We ran DFT (r2SCAN) on Sc5SbTe4 in I4/m and found that its magnetization M is 0.0 Bohr magnetons per atom.
When the (110) surface of chalcopyrite CuGaS2 in I-42d is calculated with r2SCAN+D3, the semilocal ionisation potential IP = E_vac − E_V is 5.34 eV and the EA (semi-local DFT) is 4.00 eV.
We ran r2SCAN+rVV10 on cubic Pb₃SnS₄ in Pm3̄m, #221 and found that its ρ is 7.00 g/cc, its ΔE vs. competing phases is 29 meV atom⁻¹, its cohesive energy (E_coh) is 3.74 eV atom⁻¹ and its total DOS at the Fermi energy is 0.01 per eV per atom.
When beta-indium monoselenide in P6₃/mmc, #194 is calculated with hybrid DFT (HSE06), the calculated minimum vertical gap between the valence and conduction bands is 1.20 eV and the calculated E_g^SOC is 1.17 eV. As measured, InSe (P63/mmc) has a band gap of 1.34 eV (single crystal, 17 K, optical absorption edge).
When NdNiSn in Pnma is calculated with DFT (r2SCAN), the formation energy from the elements is -0.7 eV atom⁻¹.
When tetragonal ordered ZnSe₀.₂S₀.₈ in I4̄m2, #119 is calculated with r2SCAN+rVV10 (remark: no self-trapped carrier was found), the self-trapped hole (STH) binding energy is 0.00 eV.
When a (121) slab of lutetium cobaltite perovskite is calculated with DFT (r2SCAN), the non-dissociative H₂ adsorption energy with the r2SCAN functional is -0.34 eV.
When a (112̄1) slab of hexagonal YMgAu in P6̄2m, #189 is calculated with DFT (r2SCAN), the non-dissociative CH₄ adsorption energy with the r2SCAN functional is -0.16 eV.
When Sc3Mg3In2 in P4/mmm is calculated with r2SCAN+rVV10, the B_0 is 57 GPa.
We ran RPBE on hexagonal Hf₅Si₃ in P6₃/mcm, #193 (compare: mixture) and found that its GGA-RPBE atomic volume is 18.93 Å^3/atom and its RPBE formation energy is -0.714 eV atom⁻¹. In experiments on it, the formation enthalpy is -559 kJ/mol (298 K).
We ran hybrid DFT (HSE06) on triclinic Hg₁₆Cd₁₅TcO₁₆Se₁₆ in P1, #1 and found that its calculated electronic band gap is 0.0 eV.
When hexagonal Sc₂MnOs₃ in P6₃/mmc, #194 is calculated with DFT (r2SCAN), the formation energy from the elements is -0.4 eV atom⁻¹.
We ran DFT (r2SCAN) on a (100) slab of orthorhombic lutetium molybdate and found that its non-dissociative H₂ adsorption energy with the r2SCAN functional is -0.17 eV.
We ran PET-MAD, by classical dynamics on orthorhombic Sc₃Sb₂Se in Immm, #71 (temperature: 1200) and found that its mean linear thermal expansion coefficient from 300 to 1200 K by molecular dynamics with a universal interatomic potential is 14.5 ×10⁻⁶ K⁻¹.
We ran DFT (r2SCAN) on a (010) slab of monoclinic CeHfO₄ in C2/c, #15 (remark: on (010), with the saddle 0.60 eV below the gas) and found that its H₂O dissociation barrier starting from the gas-phase molecule at the DFT level used is 0.00 eV.
When a (101̄1) slab of trigonal BaSr₂Br₆ in P3̄1m, #162 is calculated with band alignment in G0W0 (on r2SCAN's bands) (remark: about 0.6 eV more on a face of like energy), the ionisation energy of the most stable surface (G₀W₀) is 9.30 eV and the electron affinity χ of the lowest-energy surface from G_0W_0 is 2.03 eV.
When monoclinic Y₈Ni₃SnF₃₂ in C2/m, #12 is calculated with r2SCANh, the r2SCANh band gap is 3.81 eV.
When tetragonal NaAg₇Cd₁₆Al₈S₃₂ in I4̄2m, #121 is calculated with r2SCANh, the calculated electronic band gap is 2.5 eV.
We ran DD-RSH-CAM with spin-orbit coupling on orthorhombic Ba₂TeBr₂ in Pnma, #62 and found that its calculated electronic band gap is 3.4 eV.
We ran hybrid DFT (HSE06) on Cd2Si2AsP3 in C2 and found that its mean atomic volume is 22 Å^3/atom.
When tetragonal Al₂CS in I4̄2d, #122 is calculated with hybrid DFT (HSE06), the calculated minimum vertical gap between the valence and conduction bands is 2.52 eV, the ρ is 2.68 g/cc and the ΔE vs. competing phases is -19 meV atom⁻¹.
We ran DFT (r2SCAN) on triclinic Cu₈Ga₇OsO₁₆ in P1, #1 and found that its B_0 is 108 GPa.
When monoclinic Ca₃N₂ (calcium nitride) in C2/m, #12 is calculated with DFT (r2SCAN), the magnetization M is 0.0 Bohr magnetons per atom.
We ran r2SCAN+U on monoclinic La₂ZnNiO₆ in P2₁/c, #14 and found that its magnetization M is 0.0 Bohr magnetons per atom.
We ran DFT (r2SCAN) on rhombohedral LuYO₂F₂ in R3m, #160 and found that its ρ is 7.25 g/cc, its ΔE vs. competing phases is 12 meV atom⁻¹ and its cohesive energy (E_coh) is 6.82 eV atom⁻¹.
When a (101) slab of oP10-chromium tetraboride (spin-unpolarized) is calculated with r2SCAN+rVV10, the workfunction is 5.3 eV.
When a (015) slab of orthorhombic Ba₃Pt₄As₄ in Immm, #71 is calculated with DFT (r2SCAN), the workfunction is 3.6 eV.
We ran r2SCAN+rVV10 on monoclinic AgB₂₆N₂₇ in Cm, #8 and found that its calculated electronic band gap is 1.1 eV.
We ran r2SCAN+rVV10 on tetragonal Tl₂ZnSiTe₄ in I4̄2m, #121 and found that its formation energy from the elements is -0.3 eV atom⁻¹.
We ran DFT (r2SCAN) on tetragonal DyBi₂O₄Cl in P4/mmm, #123 and found that its B_0 is 78 GPa.
We ran DFT (r2SCAN) on a (103) slab of tetragonal Pd₂AgGa in P4/mmm, #123 and found that its surface energy γ is 1.3 J m-2.
When Ti2CuSi2 in P4/mbm is calculated with DFT (r2SCAN), the formation energy from the elements is -0.6 eV atom⁻¹.